FePd<sub>5</sub>Ru<sub>2</sub> in I4/mmm, No. 139 by hybrid DFT (HSE06) (remark: not the ground state; doubtful) -> formation energy -0.09 eV/atom
NiPY<sub>2</sub> in Amm2, No. 38 by DFT (r2SCAN) -> volume 20.3 Å³/atom
Mo2Si3C5 in R3m by DFT (PBEsol) -> volume 11.2 Å³/atom
tin(IV) oxide in Pbca, No. 61 by DFT (PBEsol) (remark: without LO-TO splitting) -> highest zone-center phonon 734 cm-1 [measured: SnO2 (P42/mnm): highest zone-centre phonon = 781 cm⁻¹ (Raman)]
AuCu<sub>3</sub>InSn in P3m1, No. 156 by DFT (PBEsol) -> resistivity times mean free path, ρλ (along c) 12.07 10⁻¹⁶ Ω m²
AuCoCuSn in P3m1, No. 156 by HSEsol -> calculated band gap 0.00 eV
germanium carbide in R-3m, No. 166 by SCAN+rVV10 -> calculated smallest direct gap 1.914 eV
AlCo<sub>4</sub>Nb in F-43m, No. 216, +0.75% axial strain in the [001] direction by DFT (r2SCAN) -> density of states within about 0.2 eV of the Fermi level 1.173 states/eV per atom, energy relative to the unstrained cell 0.463 meV/atom, uniaxial stress, positive in tension 1.627 GPa
Sr2SbCl in R-3m, on the lattice of Sr2AsCl by hybrid DFT (HSE06) -> calculated smallest direct gap 1.432 eV
LaNZn in P4<sub>2</sub>/mmc, No. 131 by MACE-MPA-0 (machine-learned potential) -> bulk modulus 82 GPa
Ag<sub>5</sub>Ni in Cmmm, No. 65, +1.5% (001) biaxial strain by EAM (force field) -> volume 16.4 Å³/atom
Cd5STeSe3 in P1 by hybrid DFT (HSE06) -> formation energy -0.73 eV/atom
L12 Pd<sub>3</sub>Pt by PET-OMat-S (machine-learned potential) (remark: without LO-TO splitting) -> highest zone-center phonon 208 cm-1
Sn3SiGe4 in Cm, at 0.5 GPa by DFT (r2SCAN) -> longest distance from Ge to its first shell of neighbours 2.650 Å, change in volume -0.847 %
Ag<sub>3</sub>Pd<sub>2</sub> in R-3m, No. 166 by DFT (LDA) (remark: doubtful: it includes the strain energy of another functional's geometry) -> formation energy -0.01 eV/atom
SrCaCdI6 in P312 by DFT (LDA) -> formation energy -1.63 eV/atom
Ta2VSiC4 in P3m1, on the lattice of Ta2NbSiC4 by MACE-MPA-0 (machine-learned potential) -> lowest optical phonon at the zone centre (negative if imaginary) 46.82 cm⁻¹
PSrZn<sub>2</sub> in I-4m2, No. 119, using the SrAu<sub>2</sub>P cell parameters by DFT (r2SCAN) -> density of states within about 0.2 eV of the Fermi level 0.349 states/eV per atom, mean Fermi velocity 5.778 10⁵ m/s, Drude plasma energy (mean over directions) 3.829 eV, Drude plasma energy (in the basal plane) 4.141 eV, Drude plasma energy (along c) 3.113 eV, resistivity times mean free path, ρλ (mean over directions) 21.08 10⁻¹⁶ Ω m²
Hf<sub>2</sub>OTi<sub>2</sub> in P4/mmm, No. 123 by hybrid DFT (HSE06) -> density of states within about 0.2 eV of the Fermi level 0.503 states/eV per atom
Ba<sub>2</sub>Ga<sub>4</sub>SSe<sub>3</sub>Te<sub>4</sub> in Pm, No. 6 by DFT (r2SCAN) -> formation energy -1.11 eV/atom
PtRh4Au4 in I4/mmm by hybrid DFT (HSE06) -> spin polarisation near the Fermi level -58.15 %, largest spin moment on one atom 1.335 μB
Hf<sub>2</sub>SeTe<sub>5</sub>Zr in P3m1, No. 156, under an applied pressure of 6 GPa by r2SCAN+D3(BJ) (remark: without LO-TO splitting) -> highest zone-center phonon 252 cm-1
Lu<sub>3</sub>MgO in Pm-3m, No. 221, +2% (111) biaxial strain by PET-OMAD-S (machine-learned potential) -> energy relative to the unstrained cell 7.828 meV/atom, mean in-plane stress, positive in tension 3.025 GPa
AsNiTi in P6<sub>3</sub>/mmc, No. 194 by PET-OMat-S (machine-learned potential) -> bulk modulus 148 GPa
CMo<sub>2</sub>N<sub>2</sub>Nb<sub>2</sub> in Imm2, No. 44 by DFT (r2SCAN) -> lattice constant a 4.337 Å, lattice constant b 4.371 Å, lattice constant c 8.521 Å, density 8.589 g/cm³, mean distance to the nearest neighbour 2.142 Å
Al<sub>7</sub>As<sub>3</sub>P<sub>2</sub>Sb<sub>2</sub> in R3m, No. 160 by BLYP -> electron effective mass 0.37 m_e
cubic zinc dioxide by hybrid DFT (HSE06) -> formation energy -0.78 eV/atom [measured: formation enthalpy = -300 kJ/mol]
In5Al3As4Sb4 in R3m by PET-OMat-S (machine-learned potential) -> bulk modulus 46 GPa
In$_2$AlGaS$_4$ in #1 by DFT (r2SCAN) (remark: without LO-TO splitting) -> highest zone-center phonon 470 cm-1
VGe2W3 in P4/mmm by DFT (PBEsol) -> formation energy 0.17 eV/atom
HfS<sub>3</sub>Se<sub>3</sub>V<sub>2</sub> in P3m1, No. 156, using the HfSn<sub>2</sub>S<sub>3</sub>Se<sub>3</sub> cell parameters by r2SCAN+D3(BJ) -> mean distance to the nearest neighbour 2.519 Å, mean distance from the V site to its 6 nearest neighbours 2.517 Å
La2TaVO8 in I-4m2 by PET-OMAD-S (machine-learned potential) -> volume 16.1 Å³/atom